Ca4ZnO5 (space group I4), +1.8% [001]/[110] shear strain by HSE06+BSE → refractive index at 589 nm with excitons 2.047
SiAsH (space group R3m), keeping the SiPH lattice by HSE06+BSE → refractive index at 589 nm with excitons 3.011
Mg2CdTeO6 (space group R3) by HSE06+BSE → refractive index at 589 nm with excitons 1.988
K2NiF4-type Ca2SiO4 (space group I4/mmm), +1.5% shear strain between [001] and [100] by HSE06+BSE → refractive index at 589 nm with excitons 1.966; vs experiment: unstrained Ca2SiO4 (larnite): refractive index = 1.715 (at 589 nm, single tabulated value)
ordered Sn0.5Si0.5HfO4 (space group Cmmm) by G0W0+BSE → refractive index at 589 nm with excitons 2.009
GaAl2N3 (space group Imm2), external pressure of 3 GPa by HSE06+BSE → refractive index at 589 nm with excitons 2.291; vs experiment: GaAl2N3 (alloy, P63mc): refractive index = 2.211 (film, along c, prism coupling at 632.8 nm)
AgAlO2 (space group P63/mmc), +1.12% shear strain between [11-20] and [0001] by HSE06+BSE → refractive index at 589 nm with excitons 2.480
ordered Al0.5Ga0.5SiO3 (space group P31m) by HSE06+BSE → refractive index at 589 nm with excitons 1.891
ordered Mg0.5Cd0.5O (space group Pmmn), keeping the MgZnO2 lattice by HSE06+BSE → refractive index at 589 nm with excitons 2.049
Li2AcAlSe3S (space group Cm) by HSE06+BSE → refractive index at 589 nm with excitons 2.631
YAl2GaN4 (space group Pmm2) by HSE06+BSE → refractive index at 589 nm with excitons 2.486
La4Y2O9 (space group P-3m1) by HSE06+BSE → refractive index at 589 nm with excitons 2.158
CuAu-ordered GaAlN2 (space group P-4m2), at 2.5 GPa by HSE06+BSE → refractive index at 589 nm with excitons 2.385
Sr3CaO4 (space group Pm-3m), -0.5% uniaxial strain along [001] by HSE06+BSE → refractive index at 589 nm with excitons 2.042
Sc2InN3 (space group Immm), -0.8% (010) biaxial strain by HSE06+BSE → refractive index at 589 nm with excitons 3.068
SrPbTi2O6 (space group Pmm2) by HSE06+BSE → refractive index at 589 nm with excitons 2.512; vs experiment: Pb0.5Sr0.5TiO3 (alloy): refractive index = 2.27 (film, at 532 nm)
MgTe (space group R-3m), -1% uniaxial strain along [11-20] by HSE06+BSE → refractive index at 589 nm with excitons 2.633
ScInAl2O6 (space group P-3m1), external pressure of 8 GPa by HSE06+BSE → refractive index at 589 nm with excitons 1.980
CdSiN2 (space group I-42d), external pressure of 5 GPa by HSE06+BSE → refractive index at 589 nm with excitons 2.353
Tl3ClBr2 (space group P-3m1) by HSE06+BSE → refractive index at 589 nm with excitons 2.566
Be2HgSSe2 (space group Cmc2_1) by G0W0+BSE → refractive index at 589 nm with excitons 2.793
LaH2I (space group P-3m1) by HSE06+BSE → refractive index at 589 nm with excitons 2.562
ilmenite-type ZnGeO3 (space group R-3), +1.2% biaxial strain in the (0001) plane by HSE06+BSE → refractive index at 589 nm with excitons 2.013
BaAcO2I (space group I4mm) by HSE06+BSE → refractive index at 589 nm with excitons 2.178
BiAlO3 (space group Cm) by HSE06+BSE → refractive index at 589 nm with excitons 2.397
zincblende MgSe, -1.2% (001) biaxial strain by HSE06+BSE → refractive index at 589 nm with excitons 2.433; vs experiment: unstrained MgSe (rock salt, Fm-3m): refractive index = 2.44 (at 589 nm)
Sc2InAl3N6 (space group P-3m1) by HSE06+BSE → refractive index at 589 nm with excitons 2.739
Sc2ZnGeO6 (space group R3), +1.8% [11-20]/[1-100] shear strain by HSE06+BSE → refractive index at 589 nm with excitons 2.128
SnH4 (space group C2/c), external pressure of 3 GPa by HSE06+BSE → refractive index at 589 nm with excitons 2.159
LiGeNO (space group R3m) by HSE06+BSE → refractive index at 589 nm with excitons 2.084
polar orthorhombic ZrO2 by HSE06+BSE → refractive index at 589 nm with excitons 2.349; vs experiment: ZrO2 (phase not stated): refractive index = 2.13
AlBN2 (space group P3m1) by HSE06+BSE → refractive index at 589 nm with excitons 2.270